Calculated properties

PbClI (Pnma, orthorhombic) by optB88-vdW -> calculated minimum direct band gap 2.899 eV
anti-K2NiF4-type Ca₄Sb₂O by DD-RSH-CAM -> calculated minimum direct band gap 1.951 eV
KVBr₆ (C2/m, monoclinic) by r²SCAN+rVV10 -> calculated minimum direct band gap 0.514 eV
ordered Cs₀.₅Li₀.₅H₂N (Pm, monoclinic) by HSE12 -> calculated minimum direct band gap 4.070 eV
ordered In₀.₅Al₀.₅As₀.₅Sb₀.₅ (Pmm2, orthorhombic), +2.4% uniaxial strain along [010], other dimensions held by HSE06 hybrid DFT -> calculated minimum direct band gap 0.524 eV
PbZn₃SSe₃ (Pmm2, orthorhombic) by HSE06 hybrid DFT -> calculated minimum direct band gap 2.183 eV
CuScSe₂ (Pmm2, orthorhombic), at 0.5 GPa by r²SCAN0 -> calculated minimum direct band gap 3.928 eV
wurtzite zinc telluride (P6₃mc, hexagonal), +3.38% shear strain between [1-100] and [11-20] by GLLB-SC -> calculated minimum direct band gap 1.873 eV; vs experiment: ZnTe (P63mc): band gap 2.3 eV (nanostructure, micro-photoluminescence of single nanowires at room temperature)
Mg₃Te₂Se (Immm, orthorhombic) by DD-RSH-CAM+SOC -> calculated minimum direct band gap 1.278 eV
α-B (R-3m) by DFT (PBEsol) -> calculated minimum direct band gap 1.683 eV; vs experiment: B (amorphous): smallest direct gap 1.38 eV (film, from spectral dependence of imaginary permittivity, optical constants)
Al2PAs (P3m1), -1.5% uniaxial strain along [0001] by HSE06 hybrid DFT -> calculated minimum direct band gap 2.643 eV
BaSrSn2Te4 (P2/m) by evGW0@r²SCAN -> calculated minimum direct band gap 1.785 eV
GaAl₂B₂N₅ (R3m, rhombohedral), -1.5% biaxial strain in the (0001) plane by r2SCAN meta-GGA -> calculated minimum direct band gap 4.185 eV
LiBeAs (P63mc) by DFT (PBEsol) -> calculated minimum direct band gap 1.706 eV
CsLuO2 (R-3m) by LAK -> calculated minimum direct band gap 3.120 eV
CdPtSn₂O₆ (Cmmm, orthorhombic), at 6 GPa by HSE06 hybrid DFT (remark: doubtful) -> calculated minimum direct band gap 1.721 eV